Simulation summary

Within DFT-r2SCAN, cubic Laves phase YCo$_2$ (Fd$\bar{3}$m, no. 227) is found to have an electronic density of states near the Fermi level (within about 0.2 eV) of 0.878 states/eV per atom, a near-E$_F$ spin polarization of -69.74 % and a max. atomic spin moment m$_s$ of 1.319 μB.
Within DFT-r2SCAN, Sc5Cu4Al (P4/mmm) (+3% uniaxial strain along [100]) is found to have an electronic density of states near the Fermi level (within about 0.2 eV) of 0.657 states/eV per atom, an E$_{strained}$ − E$_{unstrained}$ of 3.801 meV/atom and a stress along the uniaxial loading direction (positive for tension) of 2.244 GPa.
Within optPBE-vdW, Ru$_3$PtNiAl$_5$ (P4mm, no. 99) (+1.5% shear strain between [001] and [100]) is found to have an electronic density of states near the Fermi level (within about 0.2 eV) of 0.408 states/eV per atom.
TiAu4 (I4/m) (+3% uniaxial strain along [110]) was studied in DFT-HSE06, where its electronic density of states near the Fermi level (within about 0.2 eV) equals 0.276 states/eV per atom, its E$_{strained}$ − E$_{unstrained}$ equals 3.263 meV/atom and its stress along the uniaxial loading direction (positive for tension) equals 1.877 GPa.
C11b Cr2Al (I4/mmm) (+2% uniaxial strain along [100], other dimensions held) was studied in DFT-r2SCAN, where its electronic density of states near the Fermi level (within about 0.2 eV) equals 0.792 states/eV per atom, its ⟨v$_F$⟩ equals 2.961 10⁵ m/s and its stress along the uniaxial loading direction (positive for tension) equals 6.998 GPa.
TaWIr$_6$ (P$\bar{6}$m2, no. 187) was studied in BEEF-vdW, where its electronic density of states near the Fermi level (within about 0.2 eV) equals 0.509 states/eV per atom.
Within AM05, NaCl-type zinc(II) selenide (at 4 GPa) is found to have an electronic density of states near the Fermi level (within about 0.2 eV) of 0.342 states/eV per atom and a ⟨v$_F$⟩ of 4.982 10⁵ m/s.
Ru$_2$NiAl$_2$ (I4mm, no. 107) (-2.4% uniaxial strain along [001]) was studied in DFT-PBEsol, where its electronic density of states near the Fermi level (within about 0.2 eV) equals 1.087 states/eV per atom, its E$_{strained}$ − E$_{unstrained}$ equals 4.008 meV/atom and its stress along the uniaxial loading direction (positive for tension) equals -4.204 GPa.
Within DFT (LDA), CaCu$_3$Si$_2$ (P6/mmm, no. 191) is found to have an electronic density of states near the Fermi level (within about 0.2 eV) of 0.368 states/eV per atom.
cubic perovskite strontium ferrate(IV) was studied in r²SCAN+SOC, where its electronic density of states near the Fermi level (within about 0.2 eV) equals 0.164 states/eV per atom, its max. atomic spin moment m$_s$ equals 3.385 μB and its maximum absolute site-resolved orbital moment m$_{orb}$ equals 0.012 μB. As measured, SrFeO3 (Pm-3m) has an ordered moment of 2.96 μB (cubic perovskite, single crystal, for Fe, 2 K, single-crystal neutron diffraction).
Within rMS-RPBEl, VCr$_2$ (P2$_1$/m, no. 11) (on the lattice of VMo2) is found to have an electronic density of states near the Fermi level (within about 0.2 eV) of 0.929 states/eV per atom.
Within MS-B86bl, Ta$_4$Au (Fmmm, no. 69) (+1.6% biaxial strain in the (001) plane, other dimensions held) is found to have an electronic density of states near the Fermi level (within about 0.2 eV) of 0.962 states/eV per atom.
Within DFT (LDA), ordered MgGeSe$_{1.5}$Te$_{1.5}$ (Cm, no. 8) (+2% biaxial strain in the (001) plane) is found to have an electronic density of states near the Fermi level (within about 0.2 eV) of 0.100 states/eV per atom.
Within DFT-r2SCAN, Co$_5$Al$_4$ (I4/mmm, no. 139) is found to have an electronic density of states near the Fermi level (within about 0.2 eV) of 0.411 states/eV per atom, a near-E$_F$ spin polarization of -24.14 % and a max. atomic spin moment m$_s$ of 1.522 μB.
Within DFT-r2SCAN, LiNi$_2$Al (P4/mmm, no. 123) (on the lattice of MgNi2Al) is found to have an electronic density of states near the Fermi level (within about 0.2 eV) of 0.453 states/eV per atom and a ⟨v$_F$⟩ of 4.911 10⁵ m/s.
Au$_2$InSn (Pmmn, no. 59) (started as Pmmn) was studied in DFT (LDA), where its electronic density of states near the Fermi level (within about 0.2 eV) equals 0.328 states/eV per atom.